According to GGA-PBE, TaNb2WC2 in P3m1 (-3% biaxial strain in the (0001) plane) has a cell volume per atom of 13.1 Å3/atom.

According to GGA-PBEsol, InSb5Al2N8 in I-4m2 has a cell volume per atom of 15.5 Å3/atom.

At the DFT-LDA level, O3-NaO2Rh in R-3m, no. 166 (+3% isotropic strain within the (0001) plane) shows a computed direct gap E_g,dir of 1.340 eV. Experiment gives unstrained NaO2Rh (R-3m) a band gap of 1.8 eV (298 K, UV-vis diffuse reflectance).

According to TPSS, Mo5Ag2 in Fmmm (remark: doubtful: it includes the strain energy of another functional's geometry) has a formation energy per atom of 0.29 eV/atom.

At the SevenNet-0 (machine-learned potential) level, FeCoPdNi in Pmmm shows a minimum optical phonon frequency ω_min at the Γ point (imaginary modes negative) of 103.4 cm-1.

According to mBJ, Mg2Na4S3Se in Fmm2, no. 42 (uniaxially strained by +4.5% along [010], zero transverse strain) has a computed band-gap energy of 4.46 eV.

According to RPBE, CdMg3 in Pm-3m, no. 221 has a computed band-gap energy of 0.00 eV.

At the r²SCAN level, CGe3 in P-4m2, no. 115 shows a bulk elastic modulus of 105 GPa.

According to rigid-ion Morse (force field), Ba2O6SnTi in P4/mmm, no. 123 (+2% (001) biaxial strain, out-of-plane dimension fixed) has a ΔE vs. the undeformed cell of 11.12 meV/atom and a ⟨σ_∥⟩ (tension positive) of 6.278 GPa.

According to HSE06@PBE, SnSiC2 in P3m1 (-2% uniaxial strain along [0001]) has a computed band-gap energy of 1.60 eV.

According to AM05, Si4Ti3Zr in Cc, no. 9 (-0.75% isotropic strain within the (001) plane) has an average DOS within approximately ±0.4 eV of the Fermi level of 0.397 states/eV per atom.

At the MACE-MPA-0 (machine-learned potential) level, anti-CdI2-type CW2 shows a cell volume per atom of 12.6 Å3/atom.